La3SnTe2 (C2/c, #15) by r2SCAN+rVV10 → bulk modulus 56 GPa
Sc2RuZn3 (P63/mmc), (11-20) surface by r²SCAN → work function 3.96 eV
Ba3Ag2Au3 (P-62m) by isotropic Eliashberg theory in r2SCAN → superconducting temperature by isotropic Eliashberg theory in r2SCAN 0.0 K
copper tetraborate (CuB4O7) (Cmcm, #63) by r2SCAN+U, at 300 K with vibrations → volume at 300 K with vibrations by r2SCAN+U 7.54 Å³ per atom
Ag2CdSSiTe3 (Cm, #8) by HSEsol → calculated band gap 1.15 eV
Nb5Sb4 (I4/m, #87) by r²SCAN → bulk modulus 100 GPa
beta-chromium(III) phosphate, temperature: 300, mass of: Cr, mass: 69.7 by Boltzmann equation in the hybrid HSE06, with Cr's mass set to 69.7 → mean width of the phonons, as a share of their frequency, at 300 K by the Boltzmann equation in HSE06, with one element's mass changed 0.81 %, share of the lattice thermal conductivity that is tunnelling between modes at 300 K by the Boltzmann equation in HSE06, with one element's mass changed 0.73 %, share of the heat-carrying phonons' scattering that is by four-phonon collisions at 300 K by the Boltzmann equation in HSE06, with one element's mass changed 2.6 %, free path beyond which half of the heat is carried at 300 K by the Boltzmann equation in HSE06, with one element's mass changed 88.5 nm
CaO2Zn (Pnma, #62) by Boltzmann equation in r2SCAN → share of the lattice thermal conductivity that is tunnelling between modes at 300 K by the Boltzmann equation in r2SCAN 14.37 %, ratio of the best direction's lattice thermal conductivity to the worst's at 300 K by the Boltzmann equation in r2SCAN 2.04, lattice thermal conductivity in r2SCAN at 300 K in the worst direction 2.60 W/(m K), mean width of the phonons, as a share of their frequency, at 300 K by the Boltzmann equation in r2SCAN 3.87 %, mean lattice thermal conductivity at 300 K by the Boltzmann equation in r2SCAN 3.59 W/(m K)
V3Cr2B6 (Cmmm), (131) surface, no spin by GGA-PBEsol → work function 4.88 eV
Cd2SiTe4(211) surface (I-42m, #121) by r2SCAN+rVV10 → surface energy 0.40 J/m²
Sb3Sc10Tl3 (P-62m, #189) by r²SCAN (remark: the magnetic order is undecided) → largest atomic moment 0.17 μB, magnetisation 0.04 T, size of the spin polarisation at Fermi level 7 %, lead of parallel spins over the best other order 2 meV per magnetic atom
LiNa3O5Te (P-1, #2) by HSE → lattice thermal conductivity in its best direction at 300 K by the Boltzmann equation in HSE06 3.37 W/(m K)
CClLaN2 (P21/m, #11) by r2SCANh → static dielectric constant 13.3
orthorhombic lanthanum borate by HSE → formation energy -3.22 eV per atom
KNiO4Sb (Cm, #8) by r2SCAN+U → formation energy -1.65 eV per atom
SrBiSe2F (P21/m), temperature: 900, bands: hse06, carriers: electrons, doping: 19 by r2SCAN's bands fitted to HSE06's (with spin-orbit coupling) → band gap of the bands used, in HSE06 with spin-orbit coupling 0.48 eV
K2AlF5 (P4/mmm) by r2SCAN+rVV10 → formation energy -3.57 eV per atom
As2HfTi2Zr (I4mm, #107), pair: Hf Zr by a learned potential → cost of the cheapest exchange of two atoms by a learned potential, in cells that it relaxed and DFT didn't 0.00 eV, height of the lowest other order in the smallest cells, or in any if it lies clearly below the crystal, by a learned potential, in cells that it relaxed and DFT didn't 0.0 meV per atom
stannite CuZn2GaSe4 (I-42m) by strained cells' levels (r2SCAN, without spin-orbit coupling) → holes' deformation potential 1.6 eV
La5LiN10OSi4 (P1, #1) by r²SCAN → bulk modulus 143 GPa
IrPrZr (P4/nmm, #129), gap: HSE06 by an index that was given by hand (remark: with an index that was given by hand) → mask's difference in best focus between two pitches 14.2 nm, thickness for an optical density of 3 at 193 nm 69 nm, contrast of the mask's dense lines 93.8 %, film's refractive index n at 193 nm 0.95, film's extinction coefficient k at 193 nm 1.65
Th5BS4 (I4/m) by r²SCAN → spin polarisation of the current, negative for the minority spin 0.00 %, lowest plasma frequency of any direction 3.64 eV, highest plasma frequency of any direction 5.01 eV, resistivity times mean free path 17.2 10⁻¹⁶ Ω m², resistivity times mean free path, along the best axis 12.5 10⁻¹⁶ Ω m², resistivity times mean free path, along the worst axis 21.1 10⁻¹⁶ Ω m²
ScSe (P63/mmc) by r²SCAN → volume 20.6 Å³ per atom [experiment: ScSe (Fm-3m): volume 20.09 Å³/atom (diffraction)]
BiO5P (P212121, #19) by HSE → calculated least direct gap 2.42 eV
Gd2O15W4 (P21/c, #14) by r2SCAN+U → lowest optical vibration 41 cm⁻¹
zinc blende gallium(III) arsenide by PBEsol, with the gap widened to HSE06's → electronic permittivity with the gap widened to HSE06's 11.3, static permittivity with the gap widened to HSE06's 13.3
MgZnSe2 (Pmn21), (010) surface by r2SCAN+rVV10 → ionization potential 6.44 eV
I3Pb2Pr4 (P-3m1, #164) by rev-vdW-DF2 → volume 36.5 Å³ per atom
Os3Re (Pm-3m, #221) by r²SCAN → shear modulus 249 GPa, Young's modulus 622 GPa
Cd4MgO5 (I-4, #82) by HSE06 with spin-orbit coupling → band gap by HSE06 with spin-orbit coupling 1.62 eV, inversion energy by HSE06 (negative if inverted) 1.62 eV
magnesium indium telluride (MgIn2Te4) (I-4, #82) by r2SCAN+rVV10 → density 5.15 g/cm³, energy above competing phases -11 meV/atom, cohesive energy 3.05 eV/atom [experiment: MgIn2Te4 (β-Cu2HgI4 type, I-42m): density 5.39 g/cm³]
Al4Ca (I4/mmm, #139) by r²SCAN → volume 21.0 Å³ per atom